DFT results

Crystal; Space group; System; Method; Volume [Å³/atom]; measured
Y3ScO6; R-3; -; DFT-HSE06; 14.0; -
trigonal K2BaMnV2O8; P-3m1, #164; -; r2SCAN+U; 14.8; volume = 15.02 Å³/atom (293 K, diffraction)
orthorhombic Gd2Os intermetallic; Pnma, #62; -; r2SCAN+rVV10; 23.9; -
tetragonal ordered BeTe0.75Se0.25; I-42m, #121; -; r2SCAN+rVV10; 21.0; -
hexagonal ordered Rb0.5K0.5Te; P-62m, #189; -; r2SCAN+rVV10; 44.4; -
InGaBr4; P2/c; -; r2SCAN+rVV10; 33.1; -
orthorhombic barium indium oxide Ba5In2O2; Amm2, #38; spin polarization neglected; r2SCAN+rVV10; 32.5; -
Ba3In4Bi4; Immm; -; r2SCAN+rVV10; 35.1; -
LiHoSe2; R-3m; -; r2SCAN+rVV10; 22.4; -
thortveitite-type Ca2As2O7; C2/m; -; r2SCAN+rVV10; 14.2; -
orthorhombic potassium indium chloride KIn4Cl5; Immm, #71; -; DFT-HSE06; 33.4; -
orthorhombic lithium magnesium vanadium oxide LiMgVO4; Cmcm, #63; -; DFT-r2SCAN; 10.7; volume = 10.80 Å³/atom (293 K, diffraction)
rhombohedral aluminum carbide; -; -; DFT-r2SCAN; 11.5; volume = 11.42 Å³/atom (diffraction)
LaGaTeO6; P312; -; DFT-r2SCAN; 13.4; -
trigonal Hf15Ti16MnAl16 intermetallic; P-3m1, #164; -; DFT-r2SCAN; 18.0; -
orthorhombic NdAuAl intermetallic; Pnma, #62; -; DFT-r2SCAN; 22.2; -